Simulation summary

compound, space group, system, observed, theory, remark, result
zinc-blende GaAs, F-43m, +1% biaxial strain in the (110) plane, -, PBEsol+D3, -, energy difference ΔE with respect to the unstrained lattice 2.118 meV atom⁻¹; mean in-plane stress (negative in compression) 1.500 GPa
PNO2F6, C2/m, at 3 GPa, -, HSE06+D3, -, calculated energy band gap 6.00 eV
Ga2AlB3N2P4, Cm, +0.75% biaxial strain in the (001) plane, -, GGA-PBEsol, -, V/N 13.2 Å³/atom
TaAgAl, Imma, -, -, r²SCAN, -, formation energy per atom -0.01 eV per atom
AgPt, P4/nmm, -, -, HSE, -, calculated energy band gap 0.00 eV
CaMgSn, P4/nmm, -, -, SCAN+rVV10, -, DOS near EF (about ±0.4 eV) 0.176 states/eV per atom
CuBS2, I-42d, +2.25% biaxial strain in the (100) plane, -, r²SCAN+D3(BJ)-ATM, -, V/N 14.2 Å³/atom
NiZnSi, Imma, -, -, GGA-PBEsol, -, V/N 13.7 Å³/atom
Zr2Al, I4/mcm, +4.5% uniaxial strain along [100], -, rSCAN, -, DOS near EF (about ±0.2 eV) 1.126 states/eV per atom
CuBO2, C2/m, -, -, N12, -, V/N 10.9 Å³/atom
ordered CdS₀.₂Se₀.₈, I4/mmm, -, -, SCAN, -, DOS near EF (about ±0.2 eV) 0.174 states/eV per atom
Ni₃Pb, Pm-3m, -, -, PET-OMat-S (machine-learned potential), -, V/N 13.7 Å³/atom
In₂Ga₂AsP₃, Pmm2, -, -, GGA-PBEsol, -, wavenumber of the lowest-lying optical phonon at the Brillouin zone centre (negative if imaginary) 54.79 cm^-1; average lattice thermal conductivity at 300 K 25.71 W/mK; orientation-averaged phonon thermal conductivity at 300 K for isotopically pure material 26.08 W/mK
In3GaP2Sb2, Cm, -, -, GGA-PBEsol, -, V/N 28.3 Å³/atom
SnGe₃S₂Se₂, R3m, -, -, r²SCAN, doubtful: it relaxed to a cell whose proportions differ from the given one's by over 8%, calculated min. direct gap 0.541 eV
LaTeBr, P4/nmm, in the unit cell of LaTeCl, -, MS1, -, calculated min. direct gap 0.680 eV
Fe₂Co₂NiPt₃, Fmmm, -, -, PET-OMat-S (machine-learned potential), -, formation energy per atom -0.16 eV per atom
Ca₄Po₃Te, Pm-3m, +1.2% equibiaxial strain in (001), -, r²SCAN, -, calculated min. direct gap 1.880 eV
AuInSb, P3m1, -, -, r²SCAN, -, V/N 24.8 Å³/atom
PdAuAgSn, I-4m2, -, -, PET-OMat-S (machine-learned potential), doubtful: it relaxed to a cell whose proportions differ from the given one's by over 8%, B0 103 GPa
Ga₃BP₄, R3m, [0001] axis strained uniaxially by -2%, -, r²SCAN, -, calculated min. direct gap 0.950 eV
Fe₂CoNi₅, P2/m, -, -, GGA-PBEsol, -, magnetization M 1.26 μ_B/atom
V₆PtIn, Pm-3, -, -, MACE-MPA-0 (machine-learned potential), -, GH 60.03 GPa; polycrystalline Young's modulus (Hill) 160.1 GPa; elastic modulus C11 251.0 GPa; elastic modulus C12 114.8 GPa; elastic modulus C44 55.17 GPa; ν (Hill average) 0.333
InGaB2N4, I-42m, +0.8% uniaxial strain along [001], -, HSE, -, calculated energy band gap 3.23 eV
CaCdAsH, P6₃mc, in the unit cell of CaCdPH, -, B3PW91, -, calculated energy band gap 2.17 eV
Zn2AlNO2, Cmc21, -, -, PET-OMat-S (machine-learned potential), without LO-TO splitting, ω_max(Γ) 756 cm^-1
LaMg, Imma, -, LaMg (Pm-3m): volume 31.17 Å³/atom (diffraction), PET-MAD-S 1.6 (machine-learned potential), -, V/N 30.9 Å³/atom
rock-salt CdS, Fm-3m, +0.5% biaxial strain in the (110) plane, "CdS (F-43m): highest zone-centre phonon 246 cm⁻¹ (film, 4.1 nm, 100 K, in situ resonant Raman)", GGA-PBEsol, without LO-TO splitting, ω_max(Γ) 144 cm^-1
BaMg₅P₄, P-3m1, [1-100] axis strained uniaxially by +1.5%, -, HSE, -, calculated energy band gap 1.49 eV
KRbNaBiF₆, F-43m, -, -, PBEsol+D3(BJ)-ATM, -, formation energy per atom -2.66 eV per atom
beta-Li₃Sb, -, -, band gap 1.25 eV (β), AM05, -, calculated energy band gap 0.66 eV
TaRu₅, Cmmm, -, -, r²SCAN, -, wavenumber of the lowest-lying optical phonon at the Brillouin zone centre (negative if imaginary) 101.0 cm^-1